First-principles data

- trigonal ordered WS1.75Te0.25 (P3m1, trigonal), neutral W-site vacancy (site 3 of 4), 36 atoms/cell: PBE+D3(BJ) average outward displacement of the defect's nearest neighbors 0.001 Å, maximum change in position of a host atom 0.318 Å
- orthorhombic lithium orthotitanate (Li4TiO4) (Cmcm, orthorhombic), Sb substituting for Ti, on 1 of 4 sublattice sites: AM05 computed widest gap in the density of states around E_F 2.127 eV, computed electronic gap between occupied and empty levels 0.265 eV
- monoclinic FeMoSi2 (P21, monoclinic), (001) surface plane, t_film = 14.0 Å: DFT-r2SCAN density of electronic states g(E) within roughly 0.2 eV on either side of the Fermi level 0.535 states/eV per atom, spin polarization near the Fermi level -20.12 %, highest spin moment of any atom 2.113 μB
- rhombohedral ordered InAs0.25Sb0.75 (R3m, rhombohedral), neutral Sb-site vacancy (site 3 of 3), 32-atom cell, μ_i = μ_i(pure element): DFT-PBE E_f 2.01 eV
- rhombohedral PbCdSeTe (R3m, rhombohedral), (11-20) surface plane, t_film = 6.4 Å: DFT (LDA) average nearest-neighbor distance ⟨d_NN⟩ 2.719 Å, slab thickness between the outermost nuclei 5.159 Å, shortest interatomic distance 2.587 Å
- La6In8ICl (I4/m): DFT-PBE (remark: doubtful: it includes the strain energy of another functional's geometry) formation energy -0.80 eV atom⁻¹
- rhombohedral ordered Ta0.5Nb0.5C (R-3m, rhombohedral), (10-10) surface plane, t_film = 4.5 Å: DFT-r2SCAN density of electronic states g(E) within roughly 0.2 eV on either side of the Fermi level 0.414 states/eV per atom
- AlB2-type niobium diboride, (11-20) surface plane, t_film = 9.3 Å: DFT-PBEsol (remark: doubtful) density of electronic states g(E) within roughly 0.2 eV on either side of the Fermi level 0.315 states/eV per atom
- orthorhombic Fe3Co (Cmmm, orthorhombic), (010) surface plane, t_film = 5.9 Å: DFT-PBEsol surface energy 2.74 J/m^2
- LiInTe2 (P3m1), (11-20) surface, 4.5 Å film: PET-MAD-S 1.6 (machine-learned potential) surface energy 0.22 J/m^2
- orthorhombic Mn3Fe3Ge2 (Amm2, orthorhombic): DFT-PBE density of electronic states g(E) within roughly 0.4 eV on either side of the Fermi level 0.893 states/eV per atom, spin polarization near the Fermi level 9.45 %, highest spin moment of any atom 1.910 μB
- monoclinic Al2Ga2AsPSb2 (Pm, monoclinic), neutral Al-site vacancy (next to 1 As and 3 Sb), 32-atom cell, μ_i = μ_i(pure element): MACE-MPA-0 (machine-learned potential) E_f 1.40 eV
- Ni3Sn (P63/mmc): DFT-PBEsol mean atomic volume 12.4 Å³/atom; vs observed: volume 12.89 Å³/atom (diffraction)
- WMoS4 (Pmma), sheet, 2 layers: rev-vdW-DF2 E_vac − E_CBM 4.39 eV
- Ca9SnGe2O3 (P-3m1): revTPSS (remark: doubtful: it includes the strain energy of another functional's geometry) formation energy -1.65 eV atom⁻¹
- tetragonal Th4O4SeS3 (I4mm, tetragonal): DFT-r2SCAN conduction-band effective mass 0.50 m_0
- rhombohedral ordered Hf0.2Zr0.8Se2 (R-3m, rhombohedral), neutral Se-site vacancy (site 3 of 5), 45-atom cell, μ_i = μ_i(pure element): DFT-PBEsol E_f 0.53 eV
- tetragonal LuTiN2 (P4/mmm, tetragonal), C substituting for N (next to 2 Lu and 4 Ti), on 1 of 16 sublattice sites: DFT-PBEsol unit-cell edge length a 3.167 Å, length of lattice vector c 4.457 Å, mean dopant–neighbour distance over the 6 closest atoms 2.210 Å, relative change in volume per atom 0.510 %
- trigonal In2GaAlSb4 (P3m1, trigonal), Mg substituting for In (site 1 of 2), 1 in every 8, with -2.4% equibiaxial strain parallel to (0001) in the ordered crystal's frame: DFT-PBEsol unit-cell edge length a 4.356 Å, length of lattice vector c 14.92 Å, mean dopant–neighbour distance over the 4 closest atoms 2.730 Å, relative change in volume per atom 0.180 %
- W2GeSi3, (010) film, about 12 Å thick ({110} on the underlying tetragonal axes): DFT-PBEsol electron work function 4.47 eV
- orthorhombic CoWP (Pnma, orthorhombic), (010) surface plane, t_film = 5.6 Å: DFT-PBE density of electronic states g(E) within roughly 0.2 eV on either side of the Fermi level 0.927 states/eV per atom
- GaAlN2 (Cm): DFT-PBE computed E_gap 2.98 eV
- Al5GaN4AsP (P3): DFT (LDA) hole effective mass (harmonic mean over directions) 0.527 m_0, ΔE_mix vs. P31m Al5GaN4As2 and P31m Al5GaN4P2 -0.463 meV atom⁻¹
- rhombohedral In4AlN2Sb3 (R3m, rhombohedral), (11-20) surface plane, t_film = 8.3 Å: DFT-PBE surface energy 0.12 J/m^2